Simulation summary

Crystal & Symmetry & System & Theory & Remark & Calculated energy gap [eV] & experiment \\
\hline
MoNi$_4$ & I4/m & -3% (001) biaxial strain & revTPSS & - & 0.0 & unstrained MoNi4 (I4/m): band gap 0 eV (metallic, no gap) \\
Zr$_2$Co$_2$Ag & Immm & +1.5% (001) biaxial strain & AM05 & - & 0.0 & - \\
Ru$_3$Si & Fm-3m & - & HSE06 & - & 0.0 & - \\
TiPtRu$_2$ & P4/mmm & - & HSE06 & - & 0.0 & - \\
FeInF6 & R-3 & - & QSGW & not the ground state & 10.3 & - \\
yavapaiite-type BaHfP$_2$O$_8$ & - & - & DD-PBE0+SOC & - & 8.7 & - \\
SrPdAl3 & I4mm & +1.12% shear strain between [001] and [110] & vdW-DF3-opt1 & - & 0.0 & - \\
MgCoO2 & P4/mmm & - & r2SCAN & not the ground state; doubtful: the run may have ended in a false, metastable or unconverged electronic or spin state & 0.0 & - \\